PbSe (Cmcm)
functional: r2SCAN+rVV10
remark: doubtful
direction-averaged hole mass m<sub>h</sub> (harmonic mean): 0.188 m_0
experiment: PbSe (Fm-3m): hole mass 0.34 m_e (weighted average)

V<sub>6</sub>AgSe<sub>8</sub> (R-3)
functional: SevenNet-l3i5 (machine-learned potential)
remark: without LO-TO splitting
ω<sub>max</sub>(Γ): 307 cm^-1

Ag<sub>2</sub>AuSb<sub>4</sub> (C2/m), on the lattice of Ag2AuIn4
functional: HSE
N(E) within ~0.2 eV of E<sub>F</sub>: 0.370 states/eV per atom

NbP2 (C2/m), -3% biaxial strain in the (010) plane
functional: optB88-vdW
calculated band gap: 0.0 eV

TiCoGe (P63mc)
functional: MACE-MPA-0 (machine-learned potential)
formation energy per atom: -0.6 eV per atom

Fe5CoNi2 (I4/mmm)
functional: GGA-PBEsol
mean atomic volume: 11 Å3/atom

MgAgAlSe<sub>3</sub> (Cm)
functional: GGA-PBEsol
direction-averaged hole mass m<sub>h</sub> (harmonic mean): 0.857 m_0
G<sub>Hill</sub>: 15.28 GPa
VRH-averaged elastic modulus E: 41.97 GPa
ν<sub>H</sub>: 0.374
longitudinal sound speed in the polycrystalline material: 4.143 km s⁻¹

cubic germanium(II) telluride (Fm-3m), at 4 GPa
functional: r²SCAN
mean atomic volume: 25 Å3/atom
experiment: GeTe (Fm-3m) at ambient pressure: volume 27.27 Å³/atom (diffraction)

tetragonal silver gallium disulfide
functional: PET-OMAD-S (machine-learned potential)
formation energy per atom: -0.5 eV per atom
experiment: formation enthalpy -0.7846 eV/atom (298 K, EMF)

LiSr<sub>2</sub>AgP<sub>2</sub> (P-6m2)
functional: HSE
calculated band gap: 1.3 eV

Co<sub>3</sub>CuAl<sub>3</sub> (R3m), -1.5% uniaxial strain along [0001]
functional: PET-OMat-S (machine-learned potential)
mean atomic volume: 13 Å3/atom

selenium monosulfide (P1), +2% biaxial strain in the (001) plane
functional: DSH
calculated band gap: 3.3 eV

Fe<sub>3</sub>As (Pm-3m)
functional: MACE-MPA-0 (machine-learned potential)
remark: without LO-TO splitting
ω<sub>max</sub>(Γ): 205 cm^-1

Ba<sub>3</sub>SrTa<sub>2</sub>O<sub>9</sub> (P-3m1)
functional: HSE06+BSE
binding energy of the lowest Q = 0 exciton: 0.936 eV
lowest optically allowed excitonic transition energy: 4.370 eV
refractive index n at 589 nm with electron-hole interaction: 2.090

calcium wolframate (I4<sub>1</sub>/a), +1% biaxial strain in the (100) plane
functional: r²SCAN
unit-cell parameter c: 11.47 angstrom
mass per unit volume: 6.021 g/cc
⟨d<sub>NN</sub>⟩: 1.909 angstrom
minimum first-shell distance around O: 1.797 angstrom
maximum distance from O to its first-shell neighbors: 1.802 angstrom
perpendicular strain ε<sub>⊥</sub> along the (100) normal: -0.865 %
experiment: unstrained CaWO4 (scheelite, I41/a): a = 5.24, c = 11.38 Å, density 6 g/cm³ (specific gravity)

PbHg<sub>2</sub>ZnS<sub>4</sub> (R3m)
functional: TPSS
calculated band gap: 0.6 eV

CrPtPdNi (P2/m)
functional: MACE-MPA-0 (machine-learned potential)
remark: not the ground state; without LO-TO splitting
ω<sub>max</sub>(Γ): 226 cm^-1

C<sub>20</sub>H<sub>16</sub>Br<sub>4</sub>FeS<sub>8</sub>Se<sub>8</sub> (P-1)
functional: rVV10
mean atomic volume: 16 Å3/atom

manganese tungsten oxide (P2/c)
functional: GGA-PBEsol
direction-averaged hole mass m<sub>h</sub> (harmonic mean): 0.855 m_0
maximum spin magnetic moment on a single atom: 4.309 Bohr magnetons
experiment: ordered moment 4.42 μB (for Mn)

Ta<sub>4</sub>Ru (I4/m)
functional: PET-OMat-S (machine-learned potential)
formation energy per atom: -0.2 eV per atom

LaScPtCoZn<sub>4</sub> (Amm2)
functional: PET-OMat-S (machine-learned potential)
remark: without LO-TO splitting
ω<sub>max</sub>(Γ): 221 cm^-1

NaSrFe<sub>2</sub>F<sub>7</sub> (Imma)
functional: PBE+U
magnetic moment per atom: 0.0 Bohr magnetons per atom

SiSSe (Ima2)
functional: PET-OMat-S+D3(BJ) (machine-learned potential)
mean atomic volume: 26 Å3/atom

Al3NP2 (P3m1)
functional: WC
remark: without LO-TO splitting
ω<sub>max</sub>(Γ): 666 cm^-1